Computed values

With r2SCAN, we obtain for Cs2MgI4 [P21/m] an elastic-constant Debye temperature T_D of 85.94 K.

With SevenNet-l3i5 (machine-learned potential), we obtain for Pd2B [Pnnm] (+1.5% biaxial strain in the (001) plane) a total energy per atom referenced to zero strain of 3.032 meV per atom and an average in-plane stress (tensile positive) of 2.464 GPa.

Calculations on HgTe [P6₃/mmc, no. 194] with LDA yield a reflectance R at λ = 589 nm of 42.27 %, a n at 589 nm of 4.086, a k at 589 nm of 1.563, a n at 193 nm of 1.211 and a k at 193 nm of 1.659. When HgTe (F-43m) is measured, the refractive index is 3.7.

With PET-MAD-S 1.6 (machine-learned potential), we obtain for Mg₈Pt₄Pd₂ZnAu [P2/m, no. 10] an atomic volume of 16.0 Å3/atom.

With r2SCAN, we obtain for B₅PBi₂Sb₂ [Imm2, no. 44] a formation enthalpy of 0.46 eV per atom.

With HSE06, we obtain for ZnTe [P4₂/mnm, no. 136] (+1.5% shear, axes [110] and [001]) a photon energy at which the absorption coefficient reaches 10 μm⁻¹ of 3.379 eV, a reflectance R at λ = 589 nm of 22.64 %, a n at 589 nm of 2.816, a k at 589 nm of 0.002, a n at 193 nm of 2.176 and a k at 193 nm of 2.264. In experiments on unstrained ZnTe (F-43m), the refractive index is 2.98 (visible).

With PBEsol, we obtain for Li₂SiWO₆ [R3̄, no. 148] (R3̄ chemical order, 100% hetero-pairs) a formation enthalpy of -2.37 eV per atom.

With MACE-MPA-0 (machine-learned potential), we obtain for Au₂Ag₂Ga [P4/mbm, no. 127] (-2% uniaxial strain parallel to [110]) a total energy per atom referenced to zero strain of 1.635 meV per atom and an axial stress under uniaxial loading (tensile positive) of -1.363 GPa.

With HSE06, we obtain for CaSnSb2O8 [C2/m] (on the lattice of CaSnAs2O8) a calculated minimum direct band gap of 3.116 eV.

With SevenNet-0 (machine-learned potential), we obtain for B2 TiIr an atomic volume of 15.2 Å3/atom. Experimentally, TiIr (P4/mmm) has a volume of 15.21 Å³/atom (diffraction).

With HSE06, we obtain for V₇Fe [I4/mmm, no. 139] a calculated bandgap of 0.00 eV.

Calculations on FePdNi6 [P-6m2] with EAM (force field) yield an atomic volume of 11.6 Å3/atom.

Calculations on Sn₄Ge₅Si₅ [R3m, no. 160] (+2% biaxial strain parallel to (0001), zero out-of-plane strain) with PBEsol yield a calculated bandgap of 0.00 eV.

Calculations on Pb₄CdS₄Te [I4/m, no. 87] (-0.5% uniaxial strain parallel to [100]) with HSE06 yield an atomic volume of 27.1 Å3/atom.

With PET-OMAD-S (machine-learned potential), we obtain for MgPtNiIn [F4̄3m, no. 216] (+2% uniaxial strain parallel to [111]) an atomic volume of 15.6 Å3/atom.

Calculations on Ti₃MoAl₂ [P3̄m1, no. 164] (uniaxially strained by +1.5% along [0001], zero transverse strain) with MS-B86bl yield a total energy per atom referenced to zero strain of 2.329 meV per atom and an axial stress under uniaxial loading (tensile positive) of 3.554 GPa.

With PBEsol, we obtain for AgBiS2 [R-3m] a reciprocal of the direction-averaged inverse hole effective mass of 0.257 m_0.

With PBEsol, we obtain for AgIn₈ [I4/mmm, no. 139] (at a pressure of 4 GPa) a D(E) averaged from about 0.2 eV below to about 0.2 eV above E_F of 0.405 states/eV per atom.

Calculations on Sc2Ti3N4 [P-3m1] with LDA (remark: doubtful) yield a D(E) averaged from about 0.2 eV below to about 0.2 eV above E_F of 0.421 states/eV per atom.

With PBEsol+D3(BJ), we obtain for SrCu₂Se₄ [I4₁/a, no. 88] an atomic volume of 22.8 Å3/atom.

Calculations on Co₇Pd₂ [P6̄2m, no. 189] with PBEsol yield a density of 9.921 g/cm^3, an average nearest-neighbor distance of 2.396 Å, a cell parameter a of 6.913 Å, a cell length c of 2.529 Å and a mean first-shell distance at the Co site of 2.550 Å.

Calculations on Cu2ZnSiTe3S [Pc] with PET-MAD-S 1.6+D3(BJ) (machine-learned potential) yield a wavenumber of the lowest-lying optical phonon at the Brillouin zone centre (negative if imaginary) of 41.16 cm-1.

Calculations on LaAu2Zn2 [I4/mmm] with PBEsol yield an incompressibility of 97 GPa.

Calculations on WNb₂Pt [Amm2, no. 38] (in the WMo₂Pt lattice) with r2SCAN yield a calculated bandgap of 0.00 eV.